Al1 F10 Fe2 Ga1 (C2/m)
functional: r2SCAN meta-GGA
max. atomic spin moment ms: 3.622 μ_B

Ga1 S1 (P-6m2), atomically thin sheet, 1L
functional: HSE06@PBE
calculated Eg (direct): 3.599 eV
experiment: bulk Ga1 S1 (P63/mmc): smallest direct gap 2.79 eV (powder, diffuse reflectance)

S2 Se1 Ti2 (P-3m1), atomically thin sheet, 2L
functional: DFT (PBEsol)
remark: doubtful
DOS near EF (about ±0.2 eV): 0.670 states/eV per atom

CaZn2As2 (P-3m1)
functional: HSE06@PBE
calculated width of the largest electronic gap close to EF: 1.184 eV
calculated highest occupied to lowest unoccupied eigenvalue gap: 1.184 eV

Ge (P43212), (001) surface, 5.4 Å film, hydrogen-capped
functional: HSE06 hybrid DFT
electron affinity (EA): 3.13 eV

Co2 Mo1 Nb3 (Fmm2)
functional: DFT (PBEsol)
volume per atom: 14.7 A^3/atom

cubic LaTiO3 (Pm-3m)
functional: r2SCAN meta-GGA
DOS near EF (about ±0.4 eV): 0.452 states/eV per atom

Hf1 N5 Zr4 (C2/m)
functional: DFT (PBEsol)
lattice parameter along the a axis: 5.557 angstrom
b-axis lattice constant: 3.210 angstrom
unit cell dimension c: 13.26 angstrom

Hf1 O4 Zr1 (P21/m), neutral Zr_Hf defect, 24-atom simulation cell
functional: DFT (PBE)
calculated width of the largest electronic gap close to EF: 4.221 eV
calculated highest occupied to lowest unoccupied eigenvalue gap: 4.221 eV

Al2 Co1 Ni1 (Fm-3m), Ag_Co defect, 1 of 8 replaced
functional: DFT (PBE)
DOS near EF (about ±0.4 eV): 0.541 states/eV per atom
spin polarisation near the Fermi level: -14.25 %
net spin magnetisation per cell: 4.448 μ_B
max. atomic spin moment ms: 0.586 μ_B

C49 HfSi2 (Cmcm), (001) surface, 5.5 Å film
functional: DFT (PBEsol)
electron work function: 4.39 eV
experiment: HfSi2 (Cmcm): work function 4.51 eV (298 K)

C11b FeAl2
functional: r2SCAN+rVV10
remark: doubtful: it includes the strain energy of another functional's geometry
heat of formation: -0.27 eV per atom
experiment: FeAl2 (P-1): formation enthalpy -81.46 kJ/mol (298 K)